Calculated properties

When GeO2 in I4/mmm is calculated with PET-OMat-S (machine-learned potential), the volume is 22 Å³ per atom. As measured, GeO2 (P42/mnm) has a volume of 9.21 Å³/atom (diffraction).
We ran SevenNet-0+D3(BJ) (machine-learned potential) on CdZn3S2Se2 in Cmm2 (+0.8% biaxial strain in the (100) plane) and found that its volume is 23 Å³ per atom.